Measurements on AgCrO2 (R-3m) find a band gap of 1.68 eV. Within G0W0 from HSE06, delafossite silver chromite is found to have a G0W0/HSE06 lowest spin-allowed direct bandgap of 3.80 eV, a CBM exchange splitting (G0W0, HSE06 starting point) of 0.00 eV, an E_g (G0W0/HSE06) of 3.44 eV and a VBM exchange splitting ΔE_ex (G₀W₀/HSE06) of 0.00 eV.
Measurements on MnO (Fm-3m) find a band gap of 4.13 eV (powder, UV-vis spectroscopy). Within G0W0 from HSE06, B1 manganese(II) oxide is found to have a G0W0/HSE06 lowest spin-allowed direct bandgap of 4.27 eV, a CBM exchange splitting (G0W0, HSE06 starting point) of 0.00 eV, an E_g (G0W0/HSE06) of 3.68 eV and a VBM exchange splitting ΔE_ex (G₀W₀/HSE06) of 0.00 eV.